Calculated properties

| compound | symmetry | method | remark | result | experiment |
|---|---|---|---|---|---|
| K3Nb2S11 | No. 15 | r2SCAN+rVV10 shifted to the HSE06 gap | - | computed absorption onset energy minus bandgap 0.04 eV; threshold energy for direct absorption of 10 per micrometer 2.87 eV; direct-transition absorption coefficient α(589 nm) 0.00 per μm; ideal PCE at 0.5 μm absorber thickness (direct transitions only) 14.9 % | - |
| Ba2MnZrSe5 | No. 36 | r2SCAN+rVV10 | - | K0 43 GPa | - |
| RbFeVSe3 | No. 11 | DFT-r2SCAN | - | N_3d(EF) of Fe in states/(eV·Fe atom) 0.42; N_3d(EF) of V in states/(eV·V atom) 0.47; N_4p(EF) of Se in states/(eV·Se atom) 0.13 | - |
| CuAuF5 | No. 15 | r2SCAN+rVV10 | elastically unstable | volumetric mass density 6.48 g/cc | - |
| CsZnCl3 | No. 12 | r2SCAN + spin-orbit coupling | - | valence-band spin-splitting energy 0.00 meV; spin-splitting coefficient αVB 0.00 eV Å; conduction-band spin splitting 0.00 meV; conduction-band spin-splitting coefficient α 0.00 eV Å | - |
| Au2(SeO3)2(SeO4) | No. 36 | r2SCAN+rVV10 shifted to the HSE06 gap | - | refractive index na at 589 nm 2.09; refractive index n along [010] at λ = 589 nm 2.30; refractive index for 589 nm light polarised parallel to the c-axis 2.04 | - |
| La2Pt6Sb | No. 12 | DFT-r2SCAN | - | width of the energy range where the principal components of Re ε differ in sign 0.00 eV; avg. Im ε_inter for λ from 800 to 2500 nm 40 | - |
| Sr3Fe2PtO9 | No. 164 | r2SCAN+U | - | volume-normalized absorption cross section of a small nanosphere in water (400–700 nm) 14 μm²/μm³; volume-normalized absorption cross section of a small nanosphere in water (700–1350 nm) 14 μm²/μm³ | - |
| LiUAsO | No. 129 | DFT-HSE06 | - | computed band-gap energy 0.00 eV | - |
| CsGdZnTe3 | No. 63 | DFT-HSE06 | - | computed minimum vertical gap between the valence and conduction bands 2.15 eV; computed energy gap including spin-orbit interaction 1.87 eV | band gap = 2.13 eV (single crystal, single-crystal optical absorption) |
| Y4ZrIn5 | P4/mmm | DFT-r2SCAN | metallic, and in good metals electrons carry most of the heat | Pugh ratio (K/G) 2.33; longitudinal sound velocity vL 3.99 km/s; sound velocity vT (shear mode) 2.09 km/s; average elastic wave velocity vm 2.33 km/s; Debye temperature (ΘD) 237 K; κL,min 0.53 W/(m·K) | - |
| ordered W0.5Mo0.5 | No. 8 | DFT-r2SCAN | - | DOS(EF) (with SOC) 0.42 per eV per atom | - |